[GFN1-xTB (tight binding)] ordered In0.5Ga0.25Al0.25P (space group Pm, monoclinic), uniaxial strain ∥ [010]: -3%: mean atomic volume = 23.6 Å³/atom
[CHGNet 0.3.0+D3(BJ) (machine-learned potential)] ordered Sc0.6Al0.4N (space group R-3m, rhombohedral), +3% isotropic strain within the (0001) plane: mean atomic volume = 10.3 Å³/atom
[hybrid DFT (HSE06)] Ag5Eu (space group F-43m, cubic): average DOS within approximately ±0.2 eV of the Fermi level = 0.414 states/eV per atom, spin polarisation near the Fermi level = 30.52 %, maximum site-projected spin moment = 7.040 Bohr magnetons
[DFT (PBEsol)] Ba3As2P4N8O6 (space group P-1, triclinic), uniaxial strain ∥ [001]: +1.2%: mean atomic volume = 13.6 Å³/atom
[vdW-DF] ordered In0.5Ga0.25Al0.25Sb0.25As0.5P0.25 (space group Cm, monoclinic): formation enthalpy = -0.30 eV atom⁻¹
[r²SCAN+D3(BJ)] cinnabar (HgS) (space group P3221), +2% biaxial strain in the (0001) plane: E_strained − E_unstrained = 1.935 meV per atom, average of the two in-plane principal stresses (tension taken as positive) = 0.671 GPa
[DFT (PBEsol)] MoV2O8 (space group Cmm2, orthorhombic), uniaxial strain ∥ [010]: -0.75%: minimum optical phonon frequency ω_min at the Γ point (imaginary modes negative) = -142.5 cm^-1
[DFT (PBEsol)] Sr2AsI (space group R-3m, rhombohedral): ω_max(Γ) of the simulation cell = 162.7 cm^-1
[hybrid DFT (HSE06)] ordered Ga0.2Al0.8N (space group Immm, orthorhombic): calculated band-gap energy = 4.54 eV
[TPSS] Ti2CAs (space group R-3m, rhombohedral): average DOS within approximately ±0.2 eV of the Fermi level = 0.750 states/eV per atom, avg. Fermi velocity v_F = 2.972 10⁵ m/s, energy difference ΔE with respect to the P63/mmc phase = 92.52 meV per atom
[DFT (LDA)] Ni2PtSe6 (space group R-3): average DOS within approximately ±0.4 eV of the Fermi level = 0.441 states/eV per atom, ω_max(Γ) of the simulation cell = 261.7 cm^-1
[rev-vdW-DF2] SiP (space group R3m, rhombohedral), under 1 GPa pressure: mean atomic volume = 19.9 Å³/atom [experimental value: SiP (Cmc21) at ambient pressure: volume = 20.64 Å³/atom (293 K, diffraction)]
[PET-OMat-S+D3(BJ) (machine-learned potential)] Ga5InAs6 (space group P3m1, trigonal): B_0 = 63 GPa
[DFT (r2SCAN)] Ga2AlInSc2N6 (space group Pm, monoclinic): effective mass of electrons = 0.29 m₀
[hybrid DFT (HSE06)] SnBiSbTe4 (space group R3m, rhombohedral): calculated band-gap energy = 0.65 eV
[WC] GeSi2 (space group P-3m1), +1.5% biaxial strain in the (0001) plane: E_strained − E_unstrained = 5.753 meV per atom, average of the two in-plane principal stresses (tension taken as positive) = 2.888 GPa
[hybrid DFT (HSE06)] Sr3S2Se (space group P-3m1): calculated band-gap energy = 3.24 eV
[DFT (PBEsol)] MoTaC2 (space group R3m, rhombohedral): minimum optical phonon frequency ω_min at the Γ point (imaginary modes negative) = 166.3 cm^-1, phonon-limited basal-plane resistivity at 300 K = 27.44 micro-ohm cm, phonon-limited resistivity along the c axis at 300 K = 17.56 micro-ohm cm, λ_ep = 0.581, electron mean free path λ (300 K) = 4.895 nm
[hybrid DFT (HSE06)] InGa4P5 (space group I-4m2): calculated band-gap energy = 2.15 eV
[SevenNet-0 (machine-learned potential)] Cu5Pd (space group P-62m, hexagonal): formation enthalpy = -0.07 eV atom⁻¹
[DFT (r2SCAN)] RhTlF6 (space group R-3, rhombohedral): D_calc = 6.468 g/cc, ⟨d_NN⟩ = 1.998 angstrom, length of lattice vector a = 5.080 angstrom, c-axis lattice parameter = 14.52 angstrom, average Tl-site bond length (6 nearest neighbors) = 2.192 angstrom
[DFT (r2SCAN)] MgCd2SeTe2 (space group Cm, monoclinic): mean atomic volume = 32.4 Å³/atom
[DFT (r2SCAN)] Sc2SiTe (space group R3m): D_calc = 4.364 g/cc, ⟨d_NN⟩ = 2.783 angstrom, length of lattice vector a = 3.994 angstrom, c-axis lattice parameter = 20.30 angstrom, average Si-site bond length (6 nearest neighbors) = 2.718 angstrom
[LAK] InRhTiMg (space group F-43m, cubic): mean atomic volume = 17.3 Å³/atom